DFT results

At the GGA-PBEsol level, Al substituting for Ga in Ni2GaO4 (I41/amd) (1 in 4) shows a substitution energy of -2.41 eV. At the r2SCAN meta-GGA level, the MnNb2Si2 (100) surface (#127) (9.5 Å film) (remark: not the ground state; doubtful) shows a net magnetic moment of 0.62 μB/atom. According to vdW-DF-C09, CoMn2Ba3O9 (#160) has a density of states within about 0.4 eV of the Fermi level of 0.436 states/eV per atom and a largest spin moment on one atom of 2.383 μB. At the r2SCAN+D4 level, the (010) surface of LiCaGaN2 (P21/c) (6.9 Å film) shows an electron affinity of 1.99 eV. According to PET-MAD-S 1.6 (machine-learned potential), the PtGeTe (010) surface (#29) (12.6 Å film) has a surface energy of 0.59 J/m2. At the HSEsol level, Al2AuPtCa (#129) shows a density of states within about 0.4 eV of the Fermi level of 0.432 states/eV per atom. At the GGA-PBEsol level, a (010)-oriented film of Ru2LaB2 (about 9 Å thick, with Nd for the outermost La) shows a work function of 4.15 eV. According to HSE06 hybrid DFT, a Sn_In center in InAu2Ca (#194) (1 in 8) has a density of states within about 0.4 eV of the Fermi level of 0.317 states/eV per atom. According to GGA-PBEsol, TlThTe2Br (#11) has a lowest optical phonon at the zone centre (negative if imaginary) of 16.42 cm⁻¹. According to r2SCAN meta-GGA, the Nb4TaSe2S2 (001) surface (#12) (20.8 Å film) has a theoretical band gap of 0.00 eV. According to r2SCAN meta-GGA, a Va_Zn⁰ center in ZnPd2V (#123) (32-atom cell) has a mean outward shift of the defect site's first shell of neighbours of -0.027 Å and a largest shift of a host atom of 0.094 Å. At the HSE06 hybrid DFT level, a (11-20)-oriented film of VTiC2 (about 7 Å thick (on the ordered crystal's own axes)) shows a net magnetic moment of 0.18 μB/atom. At the HSE06 hybrid DFT level, a two-dimensional (2D) nanosheet of AlB2N3 (#193) (2 layers) shows a theoretical smallest direct gap of 4.677 eV. At the PET-OMat-S (machine-learned potential) level, Zr4CN3 (#164) (remark: without LO-TO splitting) shows a highest zone-center phonon frequency of 659 cm-1. At the rSCAN level, Zn3PbS4 (#215) shows a theoretical widest gap near the Fermi level of 1.008 eV and a theoretical gap between filled and empty levels of 1.008 eV. According to GGA-PBEsol, a neutral N interstitial in Zr4Mo4CN7 (Pm) (32-atom cell, from the pure elements) has a formation energy of 0.41 eV. At the r2SCAN meta-GGA level, Zn6Hg2SeS7 (#1) (middle pair) shows an interaction energy of the pair (negative for attraction) of 0.081 eV. According to PBEsol+DMFT, the GaCoTi2 (110) surface (#123) (3.9 Å film) has a largest lasting moment of a d shell in the paramagnet of 0.213 μB, a largest instantaneous moment of a d shell of 1.666 μB and a mass enhancement of the quasiparticles of 1.248. According to HSE06 hybrid DFT, a Sn_Cr center (site 2 of 2) in Cr3RhS6 (#148) (1 in 9) has a substitution energy of 2.41 eV. At the GGA-PBEsol level, Ba3Sr3Bi2SbCl3 (Cm) shows a bulk modulus of 21 GPa. At the GGA-PBEsol level, a (0001) film of Cu2Sn3 (about 13 Å thick, with Sb for the outermost Sn) shows a mean distance to the nearest neighbour of 2.654 Å, a height between the outermost atoms of 10.83 Å and a distance from a replaced site to the nearest atom of the rest of the film of 2.683 Å. At the PET-OMat-S (machine-learned potential) level, a neutral Te vacancy (site 2 of 4) in Pb6CdTe7 (I4/mmm) (28-atom cell, from the pure elements) shows a formation energy of 1.58 eV. At the DFT-LDA level, an As_O center (next to 3 Ca and 3 Mg) in MgCa2O3 (#164) (1 in 12) (remark: doubtful: it includes the strain energy of another functional's geometry) shows a substitution energy of 8.47 eV. According to r2SCAN meta-GGA, a Cd_Ga center in GaZnHf4 (#124) (1 in 4) has a density of states within about 0.4 eV of the Fermi level of 0.944 states/eV per atom. At the AM05 level, CsIBr (#8) shows a volume of 54.5 Å³/atom. According to DFT-LDA, ZnCaAsH (#36) has a theoretical band gap of 0.95 eV. According to GGA-PBEsol, the PdGdKO3 (100) surface (#12) (12.5 Å film) has a net magnetic moment of 1.17 μB/atom. According to SevenNet-l3i5 (machine-learned potential), a B_Ga center (site 2 of 4) in AlGa4InP6 (#25) (1 in 8) has a substitution energy of 1.07 eV. According to r2SCAN meta-GGA, a Se_i⁰ center in Zn7MgS4Se4 (#1) (32-atom cell, from the pure elements) has a formation energy of 2.09 eV. According to HSE06 hybrid DFT, the Cd3Mg2Te5 (100) surface (#119) (6.9 Å film) has a theoretical band gap of 2.50 eV. In experiments on Cd0.6Mg0.4Te (alloy, F-43m), the band gap is 2.35 eV (film, 5 K). According to PBEsol+DMFT, Nb3Ca2O8 (#12) has a largest lasting moment of a d shell in the paramagnet of 0.361 μB and a largest instantaneous moment of a d shell of 1.443 μB. At the PET-MAD-S 1.6 (machine-learned potential) level, LaPdGa2Si (Imm2) shows a lowest optical phonon at the zone centre (negative if imaginary) of 13.44 cm⁻¹.